According to PET-MAD-S 1.6 (machine-learned potential), stannite CdCu2SiTe4 (remark: without LO-TO splitting) has a top optical phonon of 345 cm⁻¹.
At the DFT-r2SCAN level, tetragonal Mg2SSe [I-42d] (-1% (001) biaxial strain) (remark: without LO-TO splitting) shows a top optical phonon of 344 cm⁻¹.
At the PET-OMat-S+D3(BJ) (machine-learned potential) level, tetragonal AlCd2KS4 [I-42m] (remark: without LO-TO splitting) shows a top optical phonon of 461 cm⁻¹.
At the DFT-HSE06 level, orthorhombic ZnCdSeTe [I212121] (P = 8 GPa) (remark: without LO-TO splitting) shows a top optical phonon of 248 cm⁻¹.
According to DFT-r2SCAN, Sn2PbSi [P-6m2] (remark: without LO-TO splitting) has a top optical phonon of 409 cm⁻¹.
At the SevenNet-0 (machine-learned potential) level, monoclinic stannic selenide [P21] (remark: without LO-TO splitting) shows a top optical phonon of 221 cm⁻¹.
At the DFT-HSE06 level, cubic SnAgPdZr [F-43m] (remark: without LO-TO splitting) shows a top optical phonon of 158 cm⁻¹.
At the DFT-PBEsol level, beta-Ni4Mo (-1.5% (001) biaxial strain) (remark: without LO-TO splitting) shows a top optical phonon of 277 cm⁻¹.
At the DFT-r2SCAN level, trigonal ZnHgSSe [P3m1] (remark: without LO-TO splitting) shows a top optical phonon of 273 cm⁻¹.
At the DFT-r2SCAN level, tetragonal In2GaZr [I4/mmm] (remark: without LO-TO splitting) shows a top optical phonon of 190 cm⁻¹.
At the DFT-r2SCAN level, hexagonal dihafnium sulfide [P63/mmc] (remark: without LO-TO splitting) shows a top optical phonon of 317 cm⁻¹.
According to DFT-r2SCAN, KMg2Cd2As3 [R-3m] (remark: without LO-TO splitting) has a top optical phonon of 336 cm⁻¹.
According to PBEsol+SOC, cubic Zn2AgHf [Fm-3m] (remark: without LO-TO splitting) has a top optical phonon of 189 cm⁻¹.
At the DFT (LDA) level, hexagonal BiInO2 [P63/mmc] (remark: without LO-TO splitting) shows a top optical phonon of 525 cm⁻¹.
At the MACE-MPA-0 (machine-learned potential) level, BaSrNi2Si2 [P4mm] (remark: without LO-TO splitting) shows a top optical phonon of 295 cm⁻¹.
According to DFT-r2SCAN, rhombohedral Lu2OSeF2 [R-3m] (remark: without LO-TO splitting) has a top optical phonon of 544 cm⁻¹.
According to DFT-PBEsol, B2 CoTi [Pm-3m] ((110)-plane biaxial strain: +3%, cell clamped out of plane) (remark: without LO-TO splitting) has a top optical phonon of 216 cm⁻¹.
According to DFT-HSE06, tetragonal AgRbCl2 [P4/nmm] (remark: without LO-TO splitting) has a top optical phonon of 219 cm⁻¹.
At the PET-OMAD-S (machine-learned potential) level, hexagonal Os2B3 [P63/mmc] (remark: without LO-TO splitting) shows a top optical phonon of 739 cm⁻¹.
According to PET-OMat-S+D3(BJ) (machine-learned potential), orthorhombic Hg3MgS3Te [Pmn21] (remark: without LO-TO splitting) has a top optical phonon of 348 cm⁻¹.
According to PET-MAD-S 1.6 (machine-learned potential), aluminium antimonide (-3.6% (001) biaxial strain) (remark: without LO-TO splitting) has a top optical phonon of 321 cm⁻¹. Experiment gives unstrained AlSb (F-43m) a highest zone-centre phonon of 319 cm⁻¹ (infrared reststrahlen reflectivity).
At the r²SCAN+D3(BJ) level, rhombohedral As2SSe2 [R-3m] (-1.5% (0001) biaxial strain) (remark: without LO-TO splitting) shows a top optical phonon of 278 cm⁻¹.
At the PET-MAD-S 1.6 (machine-learned potential) level, tetragonal HfYAs [P4/nmm] (remark: without LO-TO splitting) shows a top optical phonon of 198 cm⁻¹.
At the DFT-r2SCAN level, trigonal AlGa2BSb4 [P3m1] (-1% (0001) biaxial strain) (remark: without LO-TO splitting) shows a top optical phonon of 531 cm⁻¹.